First-principles data

[PBEsol] ordered Pb3Cd2Se2Te0.5S2.5 [Pm, No. 6], -1.5% axial strain in the [100] direction: total energy per atom referenced to zero strain = 1.104 meV atom⁻¹, uniaxial stress (tension positive) = -0.891 GPa
[rVV10] Al5PdY [P4/mmm, No. 123], +1% axial strain in the [100] direction: mean atomic volume = 18.7 Å3/atom
[PBEsol] BiY2O2 [I4/mmm, No. 139]: formation enthalpy = -2.80 eV per atom
[HSE06+BSE] TeSO4 [C2/c, No. 15], at a pressure of 8 GPa: binding energy of the lowest Q = 0 exciton = 1.161 eV, lowest bright exciton energy = 2.774 eV, refractive index at λ = 589 nm from the Bethe–Salpeter equation = 2.293
[PET-OMAD-S (machine-learned potential)] PtRh2Mg6 [P-3m1, No. 164]: mean atomic volume = 16.6 Å3/atom
[r2SCAN] SnPb4S3Se2 [I4/mmm, No. 139], +3.6% isotropic strain within the (110) plane: total energy per atom referenced to zero strain = 25.96 meV atom⁻¹, mean in-plane stress (negative in compression) = 3.600 GPa
[PBEsol] Sn3Y5N8 [R-3m, No. 166]: electronic DOS in a window of about ±0.4 eV centered on the Fermi energy = 0.435 states/eV per atom, Voigt–Reuss–Hill shear modulus = 72.64 GPa, Young's modulus E in the Hill approximation = 186.0 GPa, elastic stiffness constant C11 = 235.1 GPa, elastic stiffness constant C12 = 75.95 GPa, elastic stiffness constant C13 = 98.13 GPa
[PBEsol] NbZrSi4C6 [Pmm2, No. 25]: mean atomic volume = 11.8 Å3/atom
[r2SCAN] ordered In0.6Al0.4P0.4Sb0.6 [R3m, No. 160]: formation enthalpy = -0.29 eV per atom
[GW (G0W0@HSE06)] GaBP2 [P-4m2, No. 115], lattice fixed to that of GaBAs2: computed smallest direct gap = 2.052 eV
[r2SCAN+SOC] LiRhSi2 [P4/nmm]: mean atomic volume = 14.5 Å3/atom
[HSE06] WZnCd2O6 [P21/c, No. 14]: computed E_gap = 3.96 eV
[PET-MAD-S 1.6 (machine-learned potential)] SnZnP14 [Pnma, No. 62], +3% axial strain in the [010] direction: total energy per atom referenced to zero strain = 8.278 meV atom⁻¹, uniaxial stress (tension positive) = 4.144 GPa
[TASK] B3Sb2As [P3m1, No. 156]: harmonic mean of the directional hole effective masses = 0.177 mₑ
[CHGNet 0.3.0+D3(BJ) (machine-learned potential)] C4H11NO2 [P21/c, No. 14], at a pressure of 3 GPa: mean atomic volume = 6.2 Å3/atom [measured: C4H11NO2 (P21/c) at ambient pressure: volume 7.95 Å³/atom (200 K, diffraction)]
[MACE-MPA-0 (machine-learned potential)] HfSc2MgO [P4/mmm, No. 123]: mean atomic volume = 18.4 Å3/atom